Simulation summary

PW91 predicts that ordered Si0.5Sn0.5 (Cm) has a theoretical bandgap energy of 0.00 eV. PBE0 gives MgO (F-43m) a theoretical direct gap Eg,dir of 5.903 eV. As measured, MgO (rock salt, Fm-3m) has a band gap of 7.83 eV. rev-vdW-DF2 predicts that Bi3GeS7Sc (P3m1) has an effective mass of electrons of 0.24 mₑ. DFT (PBEsol) predicts that Ga3Al2AsSb4 (Cm) (-2% biaxial strain in the (001) plane) has a longest As–neighbour distance in the first coordination sphere of 2.500 Å and a lattice strain perpendicular to the (001) planes of 1.604 %. PBE+U predicts that CrGeO5Sr (C2/c) has a ΔEf of -2.46 eV atom⁻¹. r2SCAN meta-GGA gives a 2D sheet of Pt2S2SeSnTe3 (uniaxial strain of -1.2% parallel to the shortest primitive vector) a resulting in-plane strain in the transverse direction of 0.289 %. GLLB-SC gives BaCaMg4P4 (P2/m) (+3% biaxial strain in the (100) plane) a theoretical bandgap energy of 2.50 eV. DFT (PBE) gives C4Ni4Tb (P4_2/nmc) a ΔEf of 0.19 eV atom⁻¹. DFT (PBEsol) predicts that Ge2Sn (Pnnm) has an electronic density of states near the Fermi level (within about 0.2 eV) of 0.504 states/eV per atom. DFT (PBEsol) gives greenockite (cadmium sulphide) (biaxially strained by +1.2% in the (11-20) plane) a mean atomic volume of 25.1 Å³ per atom. In experiments on unstrained CdS (P63mc), the volume is 25.12 Å³/atom (diffraction). PET-OMAD-S (machine-learned potential) predicts that P2Re3S3 (P-62m) has a minimum optical phonon frequency ω_min at the Γ point (imaginary modes negative) of 74.22 cm^-1. rev-vdW-DF2 gives BePbS2 (P3m1) an effective mass of electrons of 0.61 mₑ. MACE-MPA-0 (machine-learned potential) gives InO7ScSi2 (C2) a mean atomic volume of 12.2 Å³ per atom. DFT (PBE) predicts that AlO6Sc3 (Cm) (uniaxially strained by +0.8% along [010]) has a mean atomic volume of 11.6 Å³ per atom. DFT (PBEsol) predicts that B2CoFe2Ni (Pma2) (biaxially strained by +0.5% in the (001) plane) has a theoretical bandgap energy of 0.00 eV. PET-OMat-S+D3(BJ) (machine-learned potential) predicts that alpha-GaPO4 (P3121) has a mean atomic volume of 12.9 Å³ per atom. In experiments on it, the volume is 12.60 Å³/atom (173 K, diffraction).